DFT results

HSEsol predicts that tetragonal SnCdS₂ (P4/nmm) has a theoretical band gap of 0.0 eV.
PET-MAD-S 1.6 (machine-learned potential) predicts that CaAgScN2 (R3m) has a volume of 15 Å³ per atom.
DFT (PBE) gives InGaAlAs3 (P3m1) a volume of 26 Å³ per atom.
DFT (PBE) predicts that monoclinic ordered Hf₀.₅Ti₀.₅O₂ (Pc) ((001) in-plane biaxial strain of +0.5%) has a volume of 11 Å³ per atom.
PET-OMAD-S+D3(BJ) (machine-learned potential) predicts that beta-GaS (P63/mmc) (-1.5% uniaxial strain along [1-100]) has an energy relative to the unstrained cell of 1.419 meV/atom and a uniaxial stress, positive in tension of -1.502 GPa.
DFT (PBE) gives β-NaS (P63/mmc) (at 4 GPa) (remark: without LO-TO splitting) a top optical phonon of 447 cm⁻¹. Experiment gives NaS (P63/mmc) at ambient pressure a highest zone-centre phonon of 450 cm⁻¹ (powder, Raman).
DFT (PBE) gives KNbO3 (Pm-3m) (-2.4% uniaxial strain along [111], other dimensions held) an energy relative to the unstrained cell of 7.520 meV/atom and a uniaxial stress, positive in tension of -7.613 GPa.
HSE06@PBE gives rhombohedral gallium(III) phosphide (R3̄m) a theoretical band gap of 1.5 eV. Experiment gives GaP (zincblende, F-43m) a band gap of 2.27 eV (300 K).